Simulation summary

- Au2Ag (space group P-3m1, trigonal), neutral Ag monovacancy (V_Ag), 27 atoms per supercell: DFT-PBEsol (remark: doubtful) average DOS within approximately ±0.4 eV of the Fermi level 0.343 states/eV per atom
- Pd3Ag2CuSn2 (space group Pmm2), As substituting for Sn (site 1 of 2), 12.5% As: optB88-vdW average DOS within approximately ±0.4 eV of the Fermi level 0.400 states/eV per atom
- Heusler VCo2Sn, Bi dopant on a Sn site (Bi_Sn), site fraction 1/8: DFT-r2SCAN average DOS within approximately ±0.4 eV of the Fermi level 0.582 states/eV per atom, spin polarization around the Fermi energy 98.02 %, net μ_spin per cell 25 μB, highest spin magnetic moment among all atomic sites 1.202 μB
- TiPt2Se6 (space group P-3m1, trigonal): PBE+D3(BJ) average DOS within approximately ±0.4 eV of the Fermi level 0.298 states/eV per atom
- IrPtSi2 (space group Pmn21, orthorhombic): rev-vdW-DF2 average DOS within approximately ±0.4 eV of the Fermi level 0.151 states/eV per atom, modulus of rigidity (Hill average) 98.97 GPa, modulus of elasticity (Hill average) 255.6 GPa
- Nb2CS2, two-dimensional structure: DFT-PBEsol average DOS within approximately ±0.4 eV of the Fermi level 0.269 states/eV per atom
- ZrN (space group P63/mmc, hexagonal), neutral H in an interstitial position (H_i), 36 atoms per supercell: DFT-PBE average DOS within approximately ±0.4 eV of the Fermi level 0.259 states/eV per atom
- ThSi (space group P63/mmc, hexagonal), neutral Th monovacancy (V_Th), 32 atoms per supercell: r²SCAN+SOC average DOS within approximately ±0.4 eV of the Fermi level 0.699 states/eV per atom
- HfPtSi2 (space group Pmn21), neutral Si-on-Pt antisite, 32-atom cell: DFT-PBEsol average DOS within approximately ±0.4 eV of the Fermi level 0.368 states/eV per atom
- GaAl2As3 (space group C2/m, monoclinic), neutral As-on-Ga antisite defect (As_Ga), 30 atoms per supercell: DFT-r2SCAN average DOS within approximately ±0.4 eV of the Fermi level 0.371 states/eV per atom
- beta-tin-type InSb (space group I-4m2), neutral Sb-on-In antisite, 32-atom cell: DFT-PBEsol (remark: doubtful) average DOS within approximately ±0.4 eV of the Fermi level 0.459 states/eV per atom
- Ga2SbBi (space group R3m, rhombohedral): DFT-PBE average DOS within approximately ±0.4 eV of the Fermi level 0.096 states/eV per atom
- Si4GeC3 (space group P-43m, cubic), neutral Si-on-Ge antisite defect (Si_Ge), 32 atoms per supercell: r²SCAN+D3(BJ) (remark: doubtful) average DOS within approximately ±0.4 eV of the Fermi level 0.080 states/eV per atom
- Ni (space group Fm-3m, cubic): revTPSS average DOS within approximately ±0.4 eV of the Fermi level 1.359 states/eV per atom, spin polarization around the Fermi energy -67.01 %, highest spin magnetic moment among all atomic sites 0.623 μB [measured: ordered moment = 0.6 μB (for Ni, reduced to saturation at 0 K)]
- Ti4Al2CN (space group P-3m1, trigonal), Fe dopant on an Al site (Fe_Al), site fraction 1/8: DFT (LDA) (remark: doubtful) average DOS within approximately ±0.4 eV of the Fermi level 0.570 states/eV per atom
- Ga4Al2N5P (space group P3m1, trigonal), neutral Ga monovacancy (V_Ga) (site 4 of 4), 36 atoms per supercell: DFT-PBEsol (remark: doubtful) average DOS within approximately ±0.4 eV of the Fermi level 0.182 states/eV per atom
- GeSiCSn (space group P63mc, hexagonal): DFT-PBEsol average DOS within approximately ±0.4 eV of the Fermi level 0.093 states/eV per atom
- SnSiGe2 (space group R3m), neutral F interstitial, 32-atom cell: DFT-PBEsol average DOS within approximately ±0.4 eV of the Fermi level 0.102 states/eV per atom
- HfTi2MoN4 (space group P3m1), V substituting for Hf, 1 in 4: DFT-PBE average DOS within approximately ±0.4 eV of the Fermi level 0.514 states/eV per atom
- RuCoAl4 (space group R-3m), neutral Al vacancy (10-fold site), 24-atom cell: DFT-PBE average DOS within approximately ±0.4 eV of the Fermi level 0.508 states/eV per atom
- TiZr2N3 (space group P-3m1, trigonal), neutral B in an interstitial position (B_i), 24 atoms per supercell: DFT-PBE average DOS within approximately ±0.4 eV of the Fermi level 0.367 states/eV per atom
- AgRh3 (space group Pm-3m, cubic): DFT-PBEsol (remark: doubtful) average DOS within approximately ±0.4 eV of the Fermi level 1.611 states/eV per atom
- VTa3Si4 (space group Pmm2, orthorhombic): PW91 average DOS within approximately ±0.4 eV of the Fermi level 0.436 states/eV per atom
- CoCu3 (space group Cmcm, orthorhombic): WC average DOS within approximately ±0.4 eV of the Fermi level 0.736 states/eV per atom, spin polarization around the Fermi energy -55.73 %, highest spin magnetic moment among all atomic sites 1.528 μB